{"formula": "Ni3MgC", "sg": "Pm-3m, no. 221", "xc": "vdW-DF-cx", "E_form [eV/atom]": -0.15}
{"formula": "CdTl4I6", "sg": "P4/mnc, no. 128", "xc": "LDA", "average volume per atom [Å³/atom]": 33.2, "experiment": "volume 37.16 Å³/atom (293 K, diffraction)"}
{"formula": "YAG (Al5Y3O12)", "sg": "Ia-3d, no. 230", "xc": "BLYP", "E_form [eV/atom]": -3.46, "experiment": "formation enthalpy -7177 kJ/mol (298 K, calorimetry)"}
{"formula": "CsSbSe2", "sg": "P21/c, no. 14", "xc": "r²SCAN-L", "calculated energy band gap [eV]": 1.51}
{"formula": "HoRh", "sg": "Pm-3m", "xc": "PBEsol", "remark": "4f moments left out", "spin magnetic moment of Rh [Bohr magnetons]": 0.00}
{"formula": "SnCdNa2S4", "sg": "C2, no. 5", "xc": "PBE", "average volume per atom [Å³/atom]": 27.7}
{"formula": "CdK3B5O10", "sg": "P21/c, no. 14", "case": "on the r2SCAN structure", "xc": "r²SCAN with independent particles and HSE06's gap, where absorption reaches 1 per μm", "remark": "by direct transitions alone, 0.27 eV above the indirect gap", "calculated optical energy gap [eV]": 5.94}
{"formula": "fcc Al", "xc": "optB88-vdW", "average volume per atom [Å³/atom]": 16.7, "experiment": "volume 16.60 Å³/atom (diffraction)"}
{"formula": "CsCl-type RhSc", "xc": "MACE-MPA-0 (a learned potential that was trained on PBE), at its own relaxed structure and not DFT's", "average volume per atom [Å³/atom]": 16.8, "experiment": "volume 16.45 Å³/atom (diffraction)"}
{"formula": "AgPdI3O9", "sg": "P-1, no. 2", "case": "on the r2SCAN structure", "xc": "evGW0", "calculated energy band gap [eV]": 3.95}
{"formula": "antifluorite Mg2Ge", "xc": "HSE06+D3", "elastic constant C33 [GPa]": 132, "elastic constant C44 [GPa]": 53.9, "elastic constant C66 [GPa]": 53.9, "experiment": "C44 47 GPa (single crystal, 298 K, adiabatic)"}
{"formula": "Rh2FeSn", "sg": "I4/mmm", "xc": "revPBE+D3", "average volume per atom [Å³/atom]": 14.6}
{"formula": "NiLa3", "sg": "Pnma, no. 62", "xc": "PBE", "average volume per atom [Å³/atom]": 30.4}
{"formula": "AlH3", "sg": "R-3c, no. 167", "xc": "r²SCANh", "average volume per atom [Å³/atom]": 8.3, "experiment": "AlH3 (Pnnm): volume 9.52 Å³/atom (293 K, diffraction)"}
{"formula": "Tl2TeBr6", "sg": "P4/mnc, no. 128", "case": "on the r2SCAN+rVV10 structure", "xc": "G0W0 from r²SCAN", "calculated min. direct gap [eV]": 3.46, "experiment": "optical gap 2.06 eV (optical)"}
{"formula": "NbF5", "sg": "C2/m", "xc": "vdW-DF-cx", "length of lattice vector a [Å]": 9.775, "b lattice parameter [Å]": 14.641, "lattice constant c [Å]": 5.231, "unit-cell angle β [degrees]": 95.51, "experiment": "a = 9.486, b = 14.297, c = 4.989 Å (single crystal, 100 K, single-crystal XRD, on the paper's own axes)"}